First-principles data

When Li₂MgBr₄ (Cmmm) (under uniaxial strain of +1.6% in the [010] direction, other dimensions fixed) is calculated with Hartree-Fock, the computed lowest direct bandgap is 12.57 eV.

When NbSnS4 (P2/m) is calculated with r2SCAN+D3(BJ), the calculated density is 4.314 g/cm³, the mean nearest-neighbour (NN) spacing is 2.494 Å, the lattice parameter along the a axis is 5.755 Å, the unit-cell edge length b is 3.532 Å, the lattice constant c is 6.436 Å and the β angle of the conventional unit cell is 90.65 °.

When Gd₂Pd₆In (P3̄m1) is calculated with SevenNet-0 (machine-learned potential) (remark: without LO-TO splitting), the highest optical phonon frequency at Γ is 204 cm⁻¹.

When Au₃AlSbP (P2₁/m) is calculated with HSE06 hybrid DFT (remark: doubtful: it includes the strain energy of another functional's geometry), the formation energy per atom is 0.0 eV per atom.

When Zr₂Ag₂ZnF₁₄ (C2/m) is calculated with SevenNet-l3i5 (machine-learned potential), the average volume per atom is 15 Å^3/atom.

When BaSrLaTaO6 (Cm) (+1.5% uniaxial strain along [001]) is calculated with HSE06 hybrid DFT, the lattice parameter along the a axis is 10.37 Å, the unit-cell edge length b is 5.997 Å, the lattice constant c is 6.168 Å, the calculated density is 6.784 g/cm³, the mean nearest-neighbour (NN) spacing is 2.161 Å and the minimum first-shell coordination distance d_min of La is 2.374 Å.

When COS (R3m) (at a pressure of 3 GPa) is calculated with rev-vdW-DF2, the frequency of the lowest Γ-point optical mode (negative values denote imaginary frequencies) is 156.9 cm⁻¹.

We ran SevenNet-l3i5 (machine-learned potential) on SrCu₂GeS₄ (I4̄2m) and found that its average volume per atom is 21 Å^3/atom. Experimentally, SrCu2GeS4 (P32) has a volume of 20.81 Å³/atom (diffraction).

When CaGa₂Bi₂ (P6₃/mmc) is calculated with DFT-LDA, the average volume per atom is 29 Å^3/atom.

We ran DFT (PBEsol) on Ba₂TiRuO₆ (P4/mmm) (ordered P4/mmm structure with 67% unlike-atom pairs) and found that its electronic density of states near the Fermi level (within about 0.4 eV) is 0.387 states/eV per atom.

We ran revTPSS on CoIrAl₂ (I4/mmm) and found that its electronic density of states near the Fermi level (within about 0.2 eV) is 0.426 states/eV per atom.

When Mg₃Y₄Ag (P4/mmm) is calculated with r2SCAN meta-GGA, the lattice parameter along the a axis is 3.756 Å, the lattice constant c is 15.09 Å, the calculated density is 4.186 g/cm³, the mean nearest-neighbour (NN) spacing is 3.234 Å, the minimum first-shell coordination distance d_min of Ag is 3.172 Å and the maximum distance from Ag to its first-shell neighbors is 3.172 Å.

When ZrNbV₄ (Cm) is calculated with r2SCAN meta-GGA, the electronic density of states near the Fermi level (within about 0.4 eV) is 1.523 states/eV per atom.

When YTiTa₂O₈ (I4̄) is calculated with DFT (PBEsol), the formation energy per atom is -3.1 eV per atom.

We ran r2SCANh on K₇Li₅Sb₄O₁₆ (P2) and found that its computed electronic band gap is 3.8 eV.

When Ga₂AlP₂As (I4/mmm) is calculated with DFT-LDA, the electronic density of states near the Fermi level (within about 0.2 eV) is 0.493 states/eV per atom.